CaCs2Se2 (space group Ibam)
functional: HSE06 hybrid DFT
calculated least direct gap: 3.55 eV
calculated band gap with spin-orbit coupling: 3.17 eV

BiCoO5As (space group P-1)
functional: HSE06 hybrid DFT
calculated least direct gap: 3.99 eV

ScCuS2 (space group P3m1)
functional: HSE06 hybrid DFT
calculated least direct gap: 2.76 eV
density: 3.89 g/cm³
energy above competing phases: -27 meV/atom
experiment: smallest direct gap 2.3 eV (optical absorption)

PdK2Se2 (space group Immm)
functional: HSE06 hybrid DFT
calculated least direct gap: 2.35 eV
calculated band gap with spin-orbit coupling: 1.63 eV

ordered Sn0.5Ge0.5Te (space group Pm)
functional: r2SCANh
calculated least direct gap: 0.49 eV
calculated band gap with spin-orbit coupling: 0.37 eV
density: 5.98 g/cm³
energy above competing phases: 39 meV/atom

chalcopyrite AlAgSe2 (space group I-42d)
functional: HSE06 hybrid DFT
calculated least direct gap: 2.31 eV
calculated band gap with spin-orbit coupling: 2.26 eV
experiment: band gap 2.55 eV, band gap 2.55 eV (chalcopyrite)

SnIn2ZnO6 (space group R3)
functional: HSE06 hybrid DFT
calculated least direct gap: 3.07 eV
calculated band gap with spin-orbit coupling: 3.04 eV
density: 7.03 g/cm³
energy above competing phases: 45 meV/atom

TiMgTm2O6 (space group P21/c)
functional: HSE06 hybrid DFT
remark: 4f levels left out
calculated least direct gap: 5.15 eV
calculated band gap with spin-orbit coupling: 4.98 eV

AgZn2BO4 (space group I-42m)
functional: HSE06 hybrid DFT
calculated least direct gap: 3.06 eV
calculated band gap with spin-orbit coupling: 2.05 eV
density: 6.22 g/cm³
energy above competing phases: 59 meV/atom

inverse spinel Al2MgO4 (space group P4122)
functional: HSE06 hybrid DFT
calculated least direct gap: 7.09 eV

PbCaK2O4 (space group P2/m)
functional: HSE06 hybrid DFT
calculated least direct gap: 2.79 eV

CsGeTaS5 (space group P-1)
functional: r2SCAN meta-GGA
calculated least direct gap: 1.76 eV

Ca3GaN3 (space group P63/m)
functional: HSE06 hybrid DFT
calculated least direct gap: 2.17 eV

Ti2ErNaO6 (space group Pmn21)
functional: HSE06 hybrid DFT
remark: 4f levels left out
calculated least direct gap: 4.16 eV

ZnLa2BaO5 (space group I4/mcm)
functional: r2SCAN0
calculated least direct gap: 6.03 eV
calculated band gap with spin-orbit coupling: 5.67 eV
density: 6.81 g/cm³
energy above competing phases: -17 meV/atom
experiment: optical gap 4.7 eV (roughly, from a Tauc plot for an indirect gap, at an unstated temperature, by diffuse reflectance, on a powder)

TiNi8Gd7O16 (space group P-1)
functional: HSE06 hybrid DFT
calculated least direct gap: 1.48 eV
density: 6.43 g/cm³
energy above competing phases: 202 meV/atom

Sn2Rb2O3 (space group R-3m)
functional: HSE06 hybrid DFT
calculated least direct gap: 1.74 eV

Ag8GeS6 (space group Pna21)
functional: HSE06 hybrid DFT
calculated least direct gap: 1.53 eV
calculated band gap with spin-orbit coupling: 1.52 eV
density: 6.05 g/cm³
energy above competing phases: -17 meV/atom
experiment: band gap 1.39 eV (single crystal, photocurrent quantum yield spectra), density 6.32 g/cm³ (argyrodite)

BiLiO3 (space group Pccn)
functional: HSE06 hybrid DFT
calculated least direct gap: 1.60 eV
experiment: optical gap 1.8 eV (diffuse reflectance)

GdSbI6 (space group C2)
functional: HSE06 hybrid DFT
calculated least direct gap: 3.11 eV

Al2MgB28 (space group P1)
functional: HSE06 hybrid DFT
calculated least direct gap: 1.54 eV
density: 2.63 g/cm³
energy above competing phases: -44 meV/atom
experiment: Mg0.5AlB14 (alloy, MgAlB14 type, orthorhombic, Imma): density 2.6 g/cm³

Mg2In2Te5 (space group P-3m1)
functional: HSE06 hybrid DFT
calculated least direct gap: 1.17 eV
calculated band gap with spin-orbit coupling: 0.90 eV
density: 5.02 g/cm³
energy above competing phases: 30 meV/atom

GeSb4Se7 (space group P-3m1)
functional: r2SCAN+D4
calculated least direct gap: 0.30 eV

SnZrO3 (space group I4/m)
functional: HSE06 hybrid DFT
calculated least direct gap: 2.51 eV

Lu4Sr3O9 (space group R3)
functional: HSE06 hybrid DFT
calculated least direct gap: 5.00 eV

AlLa3Se6 (space group Cmc21)
functional: HSE06 hybrid DFT
calculated least direct gap: 2.62 eV
calculated band gap with spin-orbit coupling: 2.59 eV
density: 5.16 g/cm³
energy above competing phases: 4 meV/atom

Ta9O25P (space group I-4)
functional: HSE06 hybrid DFT
calculated least direct gap: 4.46 eV
calculated band gap with spin-orbit coupling: 4.36 eV

LaO(O2) (space group Cmcm)
functional: HSE06 hybrid DFT
calculated least direct gap: 1.49 eV
density: 5.75 g/cm³
energy above competing phases: 148 meV/atom

Ga2TeSe2 (space group Cc)
functional: HSE06 hybrid DFT
calculated least direct gap: 1.31 eV
calculated band gap with spin-orbit coupling: 1.25 eV

CdAg2GeTe3Se (space group Cm)
functional: HSE06 hybrid DFT
calculated least direct gap: 0.61 eV

Ag2Al2TeSe3 (space group C2)
functional: HSEsol
calculated least direct gap: 2.11 eV
calculated band gap with spin-orbit coupling: 2.02 eV
density: 5.19 g/cm³
energy above competing phases: 14 meV/atom

Bi3AsTe6 (space group R3m)
functional: HSE06 hybrid DFT
calculated least direct gap: 0.85 eV
calculated band gap with spin-orbit coupling: 0.14 eV
density: 7.10 g/cm³
energy above competing phases: 30 meV/atom